First-principles data

monoclinic Ru7Al3 in C2/m, #12 / DFT-PBEsol / lowest zone-centre optic mode frequency (negative when imaginary) 51.77 1/cm
LiNbO3-type ZnGeO3 in R3c, -1.6% biaxial strain in the (11-20) plane / PET-OMat-S (machine-learned potential) / volume per atom 9.7 Å³/atom
hexagonal PbO in P6_3mc, #186 / r2SCAN+rVV10 / cell length a 3.994 Å / length of lattice vector c 12.15 Å / crystallographic density D_x 8.832 g/cm³ / ⟨d_NN⟩ 2.251 Å [experiment: PbO (phase not stated): density = 9.21 g/cm³]
orthorhombic ZrRuSi4C6 in Pmm2, #25 / DFT (LDA) / mean density of states in a window of roughly ±0.4 eV centred on E_F 0.250 states/eV per atom
triclinic C24H22N2O4 in P-1, #2 / HSE06+D3(BJ) / lowest zone-centre optic mode frequency (negative when imaginary) 22.67 1/cm
cubic LiZrIrSn in F-43m, #216 / DFT (LDA) (remark: without LO-TO splitting) / highest Γ-point phonon frequency 389 1/cm
tetragonal CoNiAl2 in P4/mmm, #123 / HSE12 / volume per atom 11.4 Å³/atom
cubic CaMnO3 / r2SCAN+rVV10 (remark: not the ground state) / magnetic moment 0.60 μB per atom
hexagonal ScPd6Si2 in P-62m, #189 / r2SCAN-L / calculated E_g 0.00 eV
monoclinic Mn2Fe2PdNi3 in C2/m, #12 / PET-OMat-S (machine-learned potential) / formation energy per atom -0.01 eV atom⁻¹
S in P-1, at 1 GPa / HSE06+D3(BJ) / strong-absorption edge at α = 10 × 10⁴ cm⁻¹ 3.467 eV / reflectance (589 nm) 19.32 % / n(589 nm) 2.569 / optical constant k at λ = 589 nm 0.000 / n(193 nm) 1.927 / optical constant k at λ = 193 nm 1.245 [experiment: S (Fddd) at ambient pressure: refractive index = 2.038 (native sulphur)]
IrSn in R-3m / OFR2 / formation energy per atom 0.09 eV atom⁻¹
tetragonal La2MoO6 in I-42m, #121, P = 3 GPa / DFT-r2SCAN / (V − V_0)/V_0 -2.601 %
Cs2AgBiBr6 in Fm-3m, at 1.5 GPa / DFT-PBEsol / average high-frequency dielectric constant 5.734 / n_∞ (orientational average) 2.395 / extraordinary minus ordinary refractive index 0.000
tetragonal ZrNbTa2Ge2 in P4mm, #99 / PET-OMat-S (machine-learned potential) / formation energy per atom -0.47 eV atom⁻¹
tetragonal Sc5RhPd4 in P4/mmm, #123 / DFT-HSE06 / calculated E_g 0.00 eV
rhombohedral PSb2Te4 in R-3m, #166 / rVV10 / volume per atom 31.2 Å³/atom
rhombohedral Ba2SrIn3Sn3H3 in R3, #146 / HSE12 / calculated min. direct gap 1.201 eV / median optical transition energy E_med 3.157 eV
orthorhombic Mg2TiO4 in Imma, #74, P = 12 GPa / GAM / volume per atom 10.2 Å³/atom
rhombohedral V6C3O in R3, #146 / vdW-DF-C09 / calculated E_g 0.00 eV
tetragonal Pb4MnSe2Te3 in I4mm, #107, (001) plane strained biaxially by +2.4% / DFT-r2SCAN (remark: not the ground state) / volume per atom 32.4 Å³/atom
trigonal NaLi2AcBi2 in P-3m1, #164 / DFT-r2SCAN / formation energy per atom -0.88 eV atom⁻¹
high-temperature BaSiO3, P = 6 GPa / DFT-HSE06 / calculated min. direct gap 6.861 eV
orthorhombic Ni5Cu2Au2 in Immm, #71 / DFT-r2SCAN / calculated E_g 0.00 eV
orthorhombic Mg5Ag6Cd in Immm, #71 / DFT-PBEsol / mean density of states in a window of roughly ±0.4 eV centred on E_F 0.271 states/eV per atom / Hill-averaged shear modulus G_H 33.85 GPa / Hill-averaged Young's modulus 88.56 GPa / Poisson's ratio (Hill) 0.308 / polycrystalline P-wave velocity 4.211 km/s / transverse elastic wave velocity in the polycrystal 2.218 km/s
monoclinic Sc3GaAl4N8 in Cm, #8, (010) plane strained biaxially by +2% / DFT-PBEsol / CBM effective mass 0.33 mₑ
rhombohedral Sn3GeC10 in R3m, #160 / SCAN+rVV10 / formation energy per atom 1.33 eV atom⁻¹
monoclinic Mo4ReS9Te in Cm, #8 / r2SCAN+D3(BJ) / magnetic moment 0.04 μB per atom
orthorhombic BaCo2GaAs in Cmme, #67, spin-polarized, FM / DFT-PBEsol / volume per atom 19.1 Å³/atom
orthorhombic TaB in Cmcm, #63, (001) plane strained biaxially by +1% / CHGNet 0.3.0 (machine-learned potential) / volume per atom 11.4 Å³/atom [experiment: unstrained TaB (Cmcm): volume = 11.21 Å³/atom (diffraction)]
monoclinic C3H3BrN2Se3 in P2_1/m, #11 / rVV10 (remark: doubtful) / hole effective mass m_h* harmonically averaged over directions 1.514 mₑ
rhombohedral Cd3S2Se in R3m, #160 / r2SCAN0 / calculated min. direct gap 2.679 eV